{"formula": "NiSnP2O8", "sg": "C2/m, #12", "xc": "PET-OMat-S (machine-learned potential)", "bulk modulus [GPa]": 84}
{"formula": "Ta2Nb2C3Si", "sg": "R3m, #160", "case": "+0.75% uniaxial strain along [0001]", "xc": "MACE-MPA-0 (machine-learned potential)", "volume [Å³/atom]": 12.8}
{"formula": "CuIn2", "sg": "Fm-3m, #225", "xc": "PBEsol", "formation energy [eV/atom]": -0.03}
{"formula": "KRbCu2O3", "sg": "R-3m, #166", "case": "at 3 GPa", "xc": "r²SCAN", "density of states within about 0.2 eV of the Fermi level [states/eV per atom]": 0.505}
{"formula": "Ca2PI", "sg": "R-3m, #166", "case": "+1.2% uniaxial strain along [11-20]", "xc": "CHGNet 0.3.0 (machine-learned potential)", "volume [Å³/atom]": 30.3, "expt.": "unstrained Ca2PI (R-3m): volume 29.75 Å³/atom (diffraction)"}
{"formula": "ordered InP0.5Sb0.5", "sg": "P3m1, #156", "case": "on the lattice of In2AsSb", "xc": "r²SCAN", "theoretical band gap [eV]": 0.00}
{"formula": "ordered Al0.5Ga0.5", "sg": "P4/mmm, #123", "case": "at 2 GPa", "xc": "rVV10", "remark": "without LO-TO splitting", "highest zone-center phonon [cm-1]": 242}
{"formula": "ordered Ge0.5Si0.5O2", "sg": "P2_1/c, #14", "case": "+0.5% uniaxial strain along [010]", "xc": "PBEsol", "lattice constant a [Å]": 5.111, "lattice constant b [Å]": 4.344, "lattice constant c [Å]": 5.110, "density [g/cm³]": 5.277, "mean distance to the nearest neighbour [Å]": 1.787, "shortest distance from Ge to its first shell of neighbours [Å]": 1.863}
{"formula": "WNi", "sg": "P4/mmm, #123", "case": "+1.6% biaxial strain in the (001) plane", "xc": "LDA", "volume [Å³/atom]": 12.8}
{"formula": "TiNbCN", "sg": "P3m1, #156", "case": "on the lattice of TiMoCN", "xc": "PBEsol", "density of states within about 0.2 eV of the Fermi level [states/eV per atom]": 0.535}
{"formula": "Co3Pd5Ni2", "sg": "P3m1, #156", "case": "at 2.5 GPa", "xc": "SevenNet-0 (machine-learned potential)", "volume [Å³/atom]": 13.2}
{"formula": "ordered In0.5Ga1.5O3", "sg": "Cm, #8", "case": "+4.5% biaxial strain in the (010) plane, other dimensions held", "xc": "PBE", "electron effective mass [m_e]": 0.17}
{"formula": "NaAsSeTe", "sg": "P3m1, #156", "xc": "PBEsol", "theoretical smallest direct gap [eV]": 0.662}
{"formula": "CsNa2CoF5", "sg": "P4/mbm", "xc": "r²SCAN", "magnetic moment [μB/atom]": 0.33}
{"formula": "orthorhombic PtSi", "sg": "Pnma", "case": "+2% uniaxial strain along [001]", "xc": "PBEsol", "volume [Å³/atom]": 15.0, "expt.": "unstrained PtSi (Pnma): volume 14.79 Å³/atom (diffraction)"}
{"formula": "PbBr2", "sg": "Pnma", "case": "+2% uniaxial strain along [100], other dimensions held", "xc": "rev-vdW-DF2", "energy relative to the unstrained cell [meV/atom]": 0.955, "uniaxial stress, positive in tension [GPa]": 0.478}
{"formula": "D022 VPt3", "sg": "I4/mmm, #139", "case": "-2% uniaxial strain along [110]", "xc": "PBEsol", "magnetic moment [μB/atom]": 0.13, "expt.": "unstrained VPt3 (I4/mmm): saturation moment per atom 0.025 μB (4.2 K, high-field magnetization to 150 kOe)"}
{"formula": "Na3Cl2Br", "sg": "I4/mmm, #139", "case": "+3% biaxial strain in the (110) plane", "xc": "GW (G₀W₀@PBE)", "theoretical smallest direct gap [eV]": 7.297}
{"formula": "K2PdCl4", "sg": "P4/mmm, #123", "case": "+1.5% biaxial strain in the (001) plane", "xc": "PBEsol", "lowest optical phonon at the zone centre (negative if imaginary) [cm⁻¹]": 72.72}
{"formula": "MgCo2O4", "sg": "Pmmn, #59", "case": "-2.4% biaxial strain in the (100) plane", "xc": "PBE", "volume [Å³/atom]": 9.4}
{"formula": "ThOSe", "sg": "P4/nmm, #129", "case": "on the lattice of ThOTe", "xc": "SevenNet-l3i5 (machine-learned potential)", "elastic constant C11 [GPa]": 130.1, "elastic constant C12 [GPa]": 46.63, "elastic constant C13 [GPa]": 11.03, "elastic constant C33 [GPa]": -46.82, "elastic constant C44 [GPa]": 26.26}
{"formula": "TaMo3S8", "sg": "Imm2, #44", "case": "-1.5% biaxial strain in the (010) plane", "xc": "r²SCAN+D3(BJ)", "volume [Å³/atom]": 17.7}
{"formula": "Y4Fe3Rh6Si5", "sg": "R-3m, #166", "xc": "PBE", "magnetic moment [μB/atom]": 0.14}
{"formula": "KNbO3", "sg": "P4mm", "case": "+1% uniaxial strain along [100]", "xc": "HSE06@PBE", "theoretical band gap [eV]": 3.45}
{"formula": "ordered Ga0.2Al0.8P", "sg": "Imm2, #44", "case": "-1% uniaxial strain along [010]", "xc": "r²SCAN", "hole mass (harmonic mean over directions) [m_e]": 0.338}
{"formula": "MoZrS4", "sg": "Cmmm, #65", "xc": "PBE", "formation energy [eV/atom]": -0.96}
{"formula": "MoSeTe", "sg": "Pm, #6", "case": "-0.8% biaxial strain in the (001) plane", "xc": "rev-vdW-DF2", "remark": "doubtful", "electron effective mass [m_e]": 0.53}
{"formula": "NbMo2N3", "sg": "P6_3/mmc, #194", "xc": "PBE", "density of states within about 0.4 eV of the Fermi level [states/eV per atom]": 0.449}
{"formula": "BaNiHfO4", "sg": "I4mm, #107", "xc": "PBEsol", "volume [Å³/atom]": 12.9}
{"formula": "otavite (CdCO3)", "sg": "R-3c, #167", "xc": "HSE06@PBE", "theoretical band gap [eV]": 4.61}
{"formula": "LiCo6In3Sb3", "sg": "P-6m2, #187", "xc": "PBEsol", "volume [Å³/atom]": 15.4}
{"formula": "Al3PAsSb", "sg": "P3m1, #156", "xc": "PBE+D3", "remark": "doubtful", "electron effective mass [m_e]": 0.34}